tetragonal Mg3Au4Al (I4/mmm, tetragonal); SG4; computed band gap 0.00 eV
Fe2AlB2 (Cmmm), +2.4% biaxial strain in the (001) plane, other dimensions held; PBEsol; computed band gap 0.00 eV; vs experiment: unstrained Fe2AlB2 (Cmmm): band gap = 0 eV (metallic, no gap)
orthorhombic Sc3InS6 (Cmc21, orthorhombic); HSE06; computed band gap 2.66 eV
Cs2BaCd2Te4 (C2/m); ωB97X; computed band gap 6.24 eV
trigonal YAgTe2 (P-3m1, trigonal); AM05+U; computed band gap 0.32 eV
tetragonal ordered NbCoSi0.5Ge0.5 (P-4m2, tetragonal), +2.4% uniaxial strain along [001]; LDA; computed band gap 0.88 eV
orthorhombic Mn2IrCo2PdAl2 (Pmmm, orthorhombic); PBEsol+DMFT; computed band gap 0.00 eV
tetragonal CaCuAsF (P4/nmm, tetragonal), +1% uniaxial strain along [100]; r²SCAN+D3(BJ); computed band gap 0.00 eV
orthorhombic Co2PtNi (Pmmm, orthorhombic); PBEsol; computed band gap 0.00 eV
trigonal Mn2Fe3Al4 (P-3m1, trigonal), at 12 GPa; mBEEF (remark: doubtful); computed band gap 0.00 eV
orthorhombic SrGa2Te4 (Cccm, orthorhombic); LDA; computed band gap 0.41 eV; vs experiment: SrGa2Te4 (I4/mcm): band gap = 0.93 eV (powder, 295 K, diffuse reflectance)
Au2InBi3 (P4/mmm); LDA (VWN); computed band gap 0.00 eV
LaNiGa3 (I4mm); MS-B86bl; computed band gap 0.00 eV
Co5Si (P-3m1); mBEEF; computed band gap 0.00 eV
tetragonal Ta4VMn5 (P4/mmm, tetragonal); HSE06; computed band gap 0.00 eV
MgZnSe2 (Cm); LC-ωPBE; computed band gap 7.38 eV
tetragonal ordered Mg0.6Hg0.4Se (I-4m2, tetragonal), -0.75% biaxial strain in the (001) plane; MS1; computed band gap 0.85 eV
Nb3Mo13 (Amm2), at 10 GPa; HISS; computed band gap 0.00 eV
orthorhombic Zn3GeS2Se2 (Cmmm, orthorhombic); r2SCAN; computed band gap 0.00 eV
La2Pd2O7 (Fd-3m), on the lattice of La2Ni2O7; HISS; computed band gap 3.11 eV
orthorhombic Ti2Pt3Ni3 (Pmmm, orthorhombic), +0.5% uniaxial strain along [010]; r2SCAN; computed band gap 0.00 eV
AlRhH6 (R-3m); PBEsol; computed band gap 0.00 eV
orthorhombic WSTe (Aem2, orthorhombic), on the lattice of HfSTe; LDA; computed band gap 0.00 eV
orthorhombic Lu2SSe2 (Immm, orthorhombic), +2% uniaxial strain along [001]; CAM-B3LYP; computed band gap 4.62 eV
trigonal Al5InP2As4 (P3m1, trigonal), +2% uniaxial strain along [1-100]; HSE06; computed band gap 1.38 eV
orthorhombic C10H4F2O2Se (Pnma, orthorhombic); DSH; computed band gap 5.97 eV
cubic Ag3PS4 (P-43m, cubic); SCAN; computed band gap 0.33 eV; vs experiment: Ag3PS4 (Pmn21): band gap = 2.43 eV (powder, diffuse reflectance)
monoclinic C10H6Ga2F4N4 (C2/m, monoclinic), +1.5% uniaxial strain along [001]; HSE06+D3(BJ); computed band gap 4.99 eV
monoclinic ordered Ge3Sn0.5Si1.5C3 (Pm, monoclinic); HSE06; computed band gap 0.92 eV
tetragonal Ba2Nb5O9 (P4/mmm, tetragonal), +2% biaxial strain in the (001) plane; PBEsol+DMFT; computed band gap 0.00 eV
La2Fe2CoPtB4 (C222), -1.5% uniaxial strain along [001]; r2SCAN; computed band gap 0.00 eV
trigonal BaCrPO6 (P312, trigonal), on the lattice of BaMoPO6; PBEsol+DMFT; computed band gap 0.00 eV